Formula & Space group & System & Method & Remark & Formation energy [eV atom⁻¹] & experimental value \\
\hline
Mg$_{2}$SeTe & R3m & - & AM05 & - & -0.98 & - \\
Ge$_{3}$SSe$_{2}$ & Immm & - & PBEsol & - & -0.25 & - \\
CrFe$_{3}$O$_{6}$ & R3 & - & PBE & - & -1.43 & - \\
HfSiC$_{2}$ & P3m1 & - & rSCAN & doubtful: it includes the strain energy of another functional's geometry & -0.20 & - \\
MgZnO2 & Pmc21 & - & WC & - & -2.23 & - \\
Ru$_{6}$Rh$_{7}$Co & P3m1 & - & optB88-vdW & doubtful: it includes the strain energy of another functional's geometry & 0.03 & - \\
HfZrSi2 & Cmmm & - & PBE & - & -0.51 & - \\
MoNb$_{2}$N$_{3}$ & P$\bar{3}$m1 & - & SevenNet-l3i5 (machine-learned potential) & doubtful: it relaxed to a cell whose proportions differ from the given one's by over 8% & -0.61 & - \\
NiHfF$_{6}$ & Fm$\bar{3}$m & - & r2SCAN & doubtful: it includes the strain energy of another functional's geometry & -3.42 & - \\
MnTe & Cmcm & - & LDA & - & 0.00 & MnTe (P63/mmc): formation enthalpy -109 kJ/mol (at 298 K, from electromotive forces at 300–450 K) \\
GaAl$_{2}$N$_{3}$ & P3m1 & ordering with P3m1 symmetry, 33% of pairs unlike & PBEsol & - & -1.17 & - \\
RbBr$_{2}$Cl & P4/mmm & - & PET-MAD-S 1.6 (machine-learned potential) & - & -1.21 & - \\
CdCuO$_{2}$ & P4/mmm & - & LDA & doubtful: it includes the strain energy of another functional's geometry & -0.87 & - \\
RbYAg$_{8}$ & C2/m & - & PBEsol & doubtful: it includes the strain energy of another functional's geometry & 0.09 & - \\
Na$_{2}$Ba$_{6}$BiSbO$_{12}$ & R$\bar{3}$ & - & PBE+D3 & doubtful: it includes the strain energy of another functional's geometry & -2.40 & - \\
cubic Na$_{3}$SbSe$_{4}$ & I$\bar{4}$3m & - & PBE & - & -0.73 & - \\
Ga$_{2}$PCl & P$\bar{6}$m2 & - & rev-vdW-DF2 & - & -0.32 & - \\
Zn$_{2}$SSe & P3m1 & - & PET-OMat-S (machine-learned potential) & - & -0.75 & - \\
Ge$_{3}$N$_{4}$ & P31c & - & TPSS & doubtful: it includes the strain energy of another functional's geometry & 0.01 & Ge3N4 (phase not stated): formation enthalpy -15.1 kcal/mol (298 K) \\
BaBi$_{3}$ & Pm$\bar{3}$m & - & LDA & - & -0.54 & - \\
Hf$_{2}$Ge$_{2}$SeS & P4mm & - & PET-OMAD-S (machine-learned potential) & - & -1.09 & - \\
AlGa$_{2}$BN$_{4}$ & Pm & - & MACE-MPA-0 (machine-learned potential) & - & -0.75 & - \\
B2Al3P2As3 & Imm2 & - & PET-MAD-S 1.6 (machine-learned potential) & - & -0.25 & - \\
PtReSe$_{4}$ & P2/m & - & optB88-vdW & - & -0.10 & - \\
Ti2Mo2CN & Cmmm & - & rSCAN & doubtful: it includes the strain energy of another functional's geometry & -0.76 & - \\
LuSbO$_{4}$ & P2$_{1}$2$_{1}$2 & - & PW91 & doubtful: it relaxed to a cell whose proportions differ from the given one's by over 8% & -2.31 & - \\
Sr$_{3}$GaN$_{3}$ & P6$_{3}$/m & - & PET-OMat-S (machine-learned potential) & - & -0.68 & - \\
Si$_{3}$Ge$_{5}$ & Cm & - & PBE & - & 0.03 & - \\
SnGe$_{6}$Pb & P3m1 & - & LDA & doubtful: it includes the strain energy of another functional's geometry & 0.15 & - \\
YScIn$_{2}$N$_{4}$ & Pmmm & - & PBE & - & -0.93 & - \\
SnSiO$_{4}$ & Cmmm & - & r²SCAN+D3(BJ) & - & -2.29 & - \\
Hf$_{6}$TaC$_{7}$ & R$\bar{3}$m & - & PBEsol & - & -1.03 & - \\